Computed values

Calculations on MnAu4 in I4/m with PET-OMat-S (machine-learned potential) yield a mean atomic volume of 17.3 Å^3/atom.
With PBE, we obtain for Ag1 Cu2 Ir1 in P2/m a formation energy from the elements of 0.23 eV atom⁻¹.
With PBE, we obtain for Al2 Lu1 O6 Y1 in P4/mmm (using the LaYAl₂O₆ cell parameters) a mean distance to the closest neighbouring atom of 2.035 angstrom and an average nearest-neighbor distance at the 12-coordinate Lu site of 2.656 angstrom.
When unstrained Sb2 Sn1 Te4 (trigonal, R-3m) is measured, a = 4.296, c = 41.546 Å (XRD) and the density is 6.493 g/cm³ (calculated from lattice parameters). Calculations on Sb2 Sn1 Te4 in R3̄m (ε_biax = -0.8% in the (0001) plane) with rev-vdW-DF2 yield a unit cell dimension a of 4.331 angstrom, a lattice parameter c of 41.90 angstrom, a density ρ of 6.387 g/cm³, a mean distance to the closest neighbouring atom of 3.075 angstrom, a d_min(Te–first shell) of 3.021 angstrom and a maximum first-shell Te–neighbour separation r_max of 3.195 angstrom.
As measured, unstrained BaTiO3 (P4mm) has a highest zone-centre phonon of 515 cm⁻¹ (single crystal, Raman). With r2SCAN, we obtain for tetragonal BaTiO₃ ((100) biaxial strain, ε_∥ = +1%, ε_⊥ = 0) (remark: without LO-TO splitting) a highest Γ-point phonon frequency of 567 cm^-1.
With PBE+D3(BJ), we obtain for rhombohedral InSe (ε_biax = +1% in the (0001) plane) a mean atomic volume of 29.7 Å^3/atom.
Calculations on Ca1 P2 Zn2 in P3̄m1 (-1% axial strain in the [0001] direction) with HSE06@PBE yield a calculated E_gap of 1.52 eV.
With SevenNet-l3i5 (machine-learned potential), we obtain for Bi1 Li1 O3 in R3̄ (remark: without LO-TO splitting) a highest Γ-point phonon frequency of 578 cm^-1.